Simulation summary

ZnScN (P3) was studied in r2SCAN, where its cell volume per atom equals 12.5 Å^3/atom. Al<sub>2</sub>Mn<sub>5</sub>Si<sub>3</sub> (#47) was studied in r2SCAN, where its cell volume per atom equals 12.7 Å^3/atom. GaCo<sub>3</sub>Mn<sub>2</sub> (#65) was studied in r2SCAN, where its cell volume per atom equals 11.8 Å^3/atom. Within r2SCAN, ScAg<sub>3</sub>O<sub>3</sub> (#167) is found to have a cell volume per atom of 15.1 Å^3/atom. ZrNO<sub>4</sub> (#2) was studied in r²SCAN+rVV10, where its cell volume per atom equals 12.6 Å^3/atom. alpha-V<sub>4</sub>As<sub>3</sub> (#63) was studied in r2SCAN, where its cell volume per atom equals 15.3 Å^3/atom. In experiments on V4As3 (C2/m), the volume is 15.09 Å³/atom (diffraction). GaIn<sub>3</sub>Fe<sub>3</sub>MnO<sub>12</sub> (#63) was studied in r²SCAN+U, where its cell volume per atom equals 11.5 Å^3/atom. Within r2SCAN, Au<sub>5</sub>NiCaAs<sub>3</sub> (#29) is found to have a cell volume per atom of 19.0 Å^3/atom. Within HSE06, Ba2Mn2Zn2As2Te3 (I-4m2) is found to have a cell volume per atom of 28.3 Å^3/atom. Y3TiO6 (C2/m) was studied in r²SCAN+U, where its cell volume per atom equals 12.9 Å^3/atom. Within r2SCAN, BaHgGe2O6 (C2/c) is found to have a cell volume per atom of 15.2 Å^3/atom. Within r2SCAN, RaMn2N2 (Pnma) is found to have a cell volume per atom of 15.6 Å^3/atom.